1. Ni7Re [P-6m2]: MS-B86bl reflectance (589 nm) 69.02 %, real part of the complex refractive index at 589 nm 3.347, 589 nm extinction coefficient 4.931, real part of the complex refractive index at 193 nm 1.557, 193 nm extinction coefficient 1.619
2. Co3Pt2Fe3 [R-3m]: MACE-MPA-0 (machine-learned potential) C11 317.2 GPa, C12 169.1 GPa, C13 128.2 GPa, C33 373.3 GPa, C44 13.54 GPa
3. AlB3N4 [Imm2]: r²SCAN+D3(BJ) mean atomic volume 10.3 Å³ per atom
4. D024 Pt3Ti, (0001) biaxial strain, ε = +2%: DFT (PBEsol) mean atomic volume 15.2 Å³ per atom; vs observed: unstrained Pt3Ti (P-3m1): volume = 14.61 Å³/atom (diffraction)
5. GaAlSr6O2 [P4/mmm], ordered, space group P4/mmm, 33% unlike pairs: PET-OMat-S (machine-learned potential) mean atomic volume 27.6 Å³ per atom
6. TiZrThO6 [Cm]: HSE06 hybrid DFT mean atomic volume 13.7 Å³ per atom
7. CrRuCoO4 [Imma]: PBE+U largest atomic spin magnetic moment 2.920 μ_B
8. Ba2Mg4Cu2ZnCd [P4mm]: AM05 (remark: doubtful) DOS near EF (about ±0.4 eV) 0.606 states/eV per atom
9. CrLiTe2 [P-3m1], spin spiral with a rotation angle of 120°: DFT (PBEsol) magnetic moment 0.00 μ_B/atom
10. PdCr2B2 [Immm]: DFT (PBEsol) (remark: not the ground state; doubtful) lowest zone-centre optic mode frequency (negative when imaginary) 150.7 cm⁻¹
11. infinite-layer CuSrO2, at a pressure of 4 GPa: r2SCAN meta-GGA mean atomic volume 12.7 Å³ per atom
12. ordered PbSe0.6Te0.4 [C2/m], at a pressure of 1.5 GPa: PET-OMAD-S (machine-learned potential) mean atomic volume 29.4 Å³ per atom
13. C10Br8 [P21/c]: PET-MAD-S 1.6+D3(BJ) (machine-learned potential) formation energy 0.11 eV per atom
14. Cd2SeTe [P-4m2], +3% uniaxial strain along [100], other dimensions held: r2SCAN meta-GGA electron band mass 0.08 m₀
15. Sn2AlCo2 [P-3m1], (10-10) biaxial strain, ε = -1%: r2SCAN meta-GGA DOS near EF (about ±0.2 eV) 0.332 states/eV per atom, energy difference ΔE with respect to the unstrained lattice 2.614 meV per atom, average in-plane stress (tensile positive) -2.658 GPa
16. NaBaTeF [P4/nmm]: DFT (PBEsol) formation energy -2.23 eV per atom
17. ordered Mg0.5Cd0.5Se [Amm2], (100) biaxial strain, ε = +0.5%: r2SCAN meta-GGA mean atomic volume 29.0 Å³ per atom
18. GaCdNi4Ti2 [P4/mmm]: HSE06 hybrid DFT lowest zone-centre optic mode frequency (negative when imaginary) 49.04 cm⁻¹
19. InAl2As2Sb [Cm]: mBEEF (remark: doubtful: it includes the strain energy of another functional's geometry) formation energy -0.43 eV per atom
20. Fe5Mn2Ti [I4/mmm], (001) biaxial strain, ε = -1.5%: r2SCAN meta-GGA (remark: doubtful) DOS near EF (about ±0.2 eV) 0.717 states/eV per atom, spin polarization near the Fermi level -41.42 %, largest atomic spin magnetic moment 3.551 μ_B, energy difference ΔE with respect to the unstrained lattice 4.312 meV per atom, average in-plane stress (tensile positive) -3.929 GPa
21. Co2UGe2 [I4/mmm]: r2SCAN meta-GGA DOS near EF (about ±0.2 eV) 1.095 states/eV per atom, spin polarization near the Fermi level 42.74 %, largest atomic spin magnetic moment 2.248 μ_B
22. UAuC2 [P4/nmm]: MACE-MPA-0 (machine-learned potential) (remark: without LO-TO splitting) ω_max(Γ) 1257 cm⁻¹
23. C5H4N2O3S2 [P-1], at a pressure of 2 GPa: HSE06+D3 calculated min. direct gap 3.267 eV
24. CoLaBa2O6 [Fm-3m], (001) biaxial strain, ε = +2%: vdW-DF2 calculated bandgap energy 0.00 eV
25. ZnAsP [P3m1]: MACE-MPA-0 (machine-learned potential) G_Hill 9.92 GPa, E_VRH 28.02 GPa, C11 88.45 GPa, C12 38.29 GPa, C13 38.86 GPa, C33 73.02 GPa
26. IrGe [Pnma]: SCAN DOS near EF (about ±0.2 eV) 0.510 states/eV per atom
27. rhombohedral lanthanum aluminate, +4.5% [0001]/[11-20] shear strain: vdW-DF2 hole conductivity effective mass (directional harmonic mean) 1.443 m₀
28. CoNiGe2Si2 [R3m]: PET-OMat-S (machine-learned potential) G_Hill 38.53 GPa, E_VRH 105.5 GPa, C11 187.4 GPa, C12 108.8 GPa, C13 110.8 GPa, C33 171.2 GPa
29. Ni3Al3Co4 [P3m1]: PET-OMat-S (machine-learned potential) G_Hill 64.04 GPa, E_VRH 168.5 GPa, C11 231.3 GPa, C12 118.0 GPa, C13 95.89 GPa, C33 291.1 GPa
30. CuLi4Br5 [R3m]: r2SCAN meta-GGA formation energy -1.57 eV per atom
31. cobalt digermanide [I4/mmm]: HSE06 hybrid DFT mean atomic volume 13.7 Å³ per atom
32. CdCu2SiSe2Te2 [C2]: r2SCAN meta-GGA electron band mass 0.10 m₀